When monoclinic LaAuSe2 (C2/m) (-3% (001) biaxial strain, out-of-plane dimension fixed) is calculated with DFT (r2SCAN), the average nearest-neighbor distance is 2.534 Å, the distance from selenium to the closest atom in its first coordination shell is 2.392 Å and the longest Se–X distance (X = first-shell neighbor) is 2.392 Å.
When trigonal TiPdTe4 (P-3m1) (lattice parameters set to PtPdTe4 values) is calculated with DFT (PBEsol) (remark: doubtful: the average over energy may be far from the value at the Fermi level itself, and can even change the other way), the DOS within ~0.2 eV of EF is 0.625 states/eV per atom.
We ran DFT (LDA) on trigonal NaGaPH (P3m1) and found that its average volume per atom is 16.4 Å^3/atom.
We ran DFT (PBEsol) on rhombohedral WTiC2 (R-3m) and found that its basal-plane ρe-ph at room temperature is 28.70 micro-ohm cm, its phonon resistivity ρph parallel to c at room temperature is 35.29 micro-ohm cm, its λ is 0.837 and its electronic mean free path at room temperature is 3.938 nm.
We ran WC on TaRh (Pmma) (on the lattice of MoRh) and found that its DOS within ~0.2 eV of EF is 0.879 states/eV per atom and its mean Fermi speed is 4.424 10⁵ m/s.
We ran SOGGA on tetragonal In2Ni2BiSb (P-4m2) and found that its average volume per atom is 20.3 Å^3/atom.
When hexagonal W2GaC (P63/mmc) (at 6 GPa) is calculated with hybrid DFT (HSE06), the average volume per atom is 12.8 Å^3/atom.
When tetragonal RbLiMgSe2 (I-4m2) is calculated with r2SCAN+D3(BJ)-ATM, the average volume per atom is 25.6 Å^3/atom.
When orthorhombic CaHfNb2B8 (Immm) is calculated with PET-OMat-S (machine-learned potential), the E_f is -0.65 eV atom⁻¹.
When kesterite CdAg2SnS4 is calculated with r2SCAN+rVV10, the E_f is -0.50 eV atom⁻¹. In the lab, CdAg2SnS4 (phase not stated) shows a formation enthalpy of -383.3 kJ/mol (298 K).
When Rb2CaCl2I2 (I4/mmm) (+2% biaxial strain in the (001) plane, other dimensions held) is calculated with DFT (PBEsol), the ΔE vs. the undeformed cell is 4.453 meV/atom and the mean in-plane stress (negative in compression) is 0.908 GPa.
We ran DFT (r2SCAN) on Ti6ZnTe2 (P-62m) (remark: doubtful: the average over energy may be far from the value at the Fermi level itself, and can even change the other way) and found that its DOS within ~0.2 eV of EF is 0.676 states/eV per atom.
We ran PET-MAD-S 1.6 (machine-learned potential) on tetragonal TiTa2Si2 (P4/mbm) and found that its lowest Γ-point phonon frequency excluding acoustic modes (imaginary reported as negative) is 107.8 cm-1.
When tetragonal Ca2YGa3 (P4/mmm) is calculated with DFT (PBEsol), the c-axis resistivity scaling figure of merit (ρ0λ) is 23.54 10⁻¹⁶ Ω m², the isotropic Poisson ratio (VRH) is 0.210, the longitudinal sound velocity vl (polycrystalline) is 4.609 km/s, the polycrystalline transverse sound velocity is 2.791 km/s and the ΘD (elastic) is 323.1 K.
When monoclinic Ba2O2Te (C2/m) is calculated with HISS, the CBM effective mass is 0.42 m0.
When cubic In2Ge2S7 (Fd-3m) is calculated with DFT (PBEsol), the E_f is -0.19 eV atom⁻¹.
When triclinic KB3S5 (P1) ([010] axis strained uniaxially by +1.2%) is calculated with G0W0+BSE, the electron–hole binding energy of the lowest direct excitonic state is 1.013 eV, the EX (lowest bright state) is 3.749 eV and the refractive index at 589 nm including excitonic effects is 2.097.
When Fr3Cs3H2Cl4 (C2/m) is calculated with DFT (PBEsol), the E_f is -1.36 eV atom⁻¹.
We ran MVS on tetragonal KSrSb (P4/nmm) and found that its CBM effective mass is 0.67 m0.
When L12 ZrPt3 ((001)-plane biaxial strain: -1.5%) is calculated with DFT (r2SCAN), the lowest Γ-point phonon frequency excluding acoustic modes (imaginary reported as negative) is 107.8 cm-1.
When orthorhombic Sc3TaO7 (C2221) is calculated with DFT (PBEsol) (remark: without LO-TO splitting), the maximum zone-center phonon frequency (no LO-TO splitting) is 928 cm-1.
We ran DFT (r2SCAN) on CuAu-ordered Ga0.5Al0.5As ((100)-plane biaxial strain: -0.75%) (remark: without LO-TO splitting) and found that its maximum zone-center phonon frequency (no LO-TO splitting) is 379 cm-1.
We ran DFT (PBEsol) on tetragonal AgAlSiS4 (I-4) ((001)-plane biaxial strain: +0.5%) (remark: without LO-TO splitting) and found that its maximum zone-center phonon frequency (no LO-TO splitting) is 518 cm-1.
When PbFCl-type lanthanum fluoroselenide (P4/nmm) is calculated with r2SCAN+D3(BJ), the calculated lowest direct band-gap energy E_dir is 1.625 eV. When LaSeF (P4/nmm) is measured, the band gap is 2.2 eV.